First-principles data

Formula & Space group & Case & Theory & Remark & Result & experiment \\
\hline
Zr$_{2}$NiGe & P2$_{1}$/m, monoclinic & - & r2SCAN & - & rigidity modulus 66 GPa; Young's modulus of elasticity 171 GPa & - \\
ordered Mg$_{0.25}$Cd$_{0.75}$Se & P$\bar{4}$3m, cubic & - & r2SCAN & - & r2SCAN-calculated ε$_{inf}$ 5.74 & - \\
Na2Si2O5 & Pbcn & (100) surface & r2SCAN & - & ionization energy 5.75 eV & - \\
Sr$_{16}$Ge$_{7}$O$_{28}$(CO$_{4}$) & P1, triclinic & compare: mixture & RPBE & - & volume calculated with the RPBE functional 15.74 Å^3/atom; energy of formation E$_{f}$ at the RPBE level -2.304 eV atom⁻¹ & - \\
Ge4Se3S & P-1 & - & r²SCAN+rVV10 & - & compression modulus 29 GPa & - \\
ordered Sn$_{0.5}$Ge$_{0.5}$O$_{2}$ & I4$_{1}$md, tetragonal & - & HSE06 with spin-orbit coupling where it matters, over all directions & - & CBM effective mass 0.25 m₀ & - \\
Hg$_{2}$TeI$_{3}$ & P2$_{1}$/c, monoclinic & (10$\bar{2}$) face & band alignment (HSE06, as a correction to r²SCAN+rVV10) & - & lowest energy barrier for charge injection from rutile-phase TiO$_{2}$ with the HSE06 hybrid functional -1.52 eV; energy barrier for hole transfer from rutile-phase TiO$_{2}$ calculated with HSE06 -1.52 eV; ΔE$_{c}$ vs rutile TiO$_{2}$ (HSE06, most stable face) 0.68 eV & - \\
Zn$_{4}$O$_{3}$S & I$\bar{4}$2m, tetragonal & - & r²SCAN+rVV10 & - & computed band gap 1.28 eV & - \\
Cd$_{3}$Al$_{2}$Se$_{6}$ & R3, rhombohedral & - & HSE06 & - & computed smallest direct band-gap energy E$_{g}$,dir 2.41 eV & - \\
MnBe$_{3}$ & P4/mmm, tetragonal & - & r2SCAN & - & atomic volume 8.7 Å^3/atom & - \\
BaZn$_{2}$Sb$_{2}$ & Pnma, orthorhombic & - & r2SCAN & - & rigidity modulus 24 GPa; Young's modulus of elasticity 61 GPa & - \\
BaZn$_{3}$ & Pmmn, orthorhombic & - & r²SCAN+rVV10 & - & particle elongation (Gibbs–Wulff construction) 1.06; flatness of the equilibrium crystal shape 1.06; fractional area of the dominant set of symmetry-equivalent faces on the Wulff polyhedron 38 %; area-averaged γ of the equilibrium crystal shape (ECS) 0.79 J m⁻²; formation energy of a 5-nanometer particle -0.064 eV atom⁻¹; equilibrium morphology sphericity 0.95 & - \\
4H-zinc sulphide & - & (11$\bar{2}$0) face & r2SCAN & on (11−20), next to S and Zn & r2SCAN H$_{2}$* dissociation barrier 1.20 eV; kinetic barrier to dissociative adsorption of H$_{2}$ gas with the r2SCAN meta-GGA 1.14 eV; r2SCAN final-state (FS) energy of H$_{2}$ split into neighbouring adsorbates 0.94 eV; H$_{2}$ dissociation TS energy (r2SCAN) 1.14 eV & - \\
NaMnF4 & P21/c & - & r2SCAN & the magnetic order is undecided & largest site-resolved magnetic moment 3.24 μ_B; magnetization 0.61 T; energy advantage of parallel spin alignment over the best alternative arrangement 0.0 meV per magnetic atom & ordered moment = 3.52 μB (for Mn, 4 K, neutron powder diffraction) \\
orthorhombic TbCu3Te3 & Pnnm, #58 & - & an optimally tuned hybrid & 4f levels left out & computed band gap 1.05 eV & - \\
Ga$_{2}$GeSe & I$\bar{4}$2d, tetragonal & temperature: 300, doping: 20 & r2SCAN & - & Fermi surface complexity factor at 300 K for an electron concentration of 10²⁰ cm⁻³ 5.8; n-type power factor anisotropy at 300 K (best-axis peak over worst-axis value at the same doping) 1.0; complexity factor (p-type, 10²⁰ carriers/cm³, 300 K) 3.3; thermoelectric power factor (PF) anisotropy ratio, best/worst axis, with hole doping optimised for the best axis (T = 300 K) 1.1 & - \\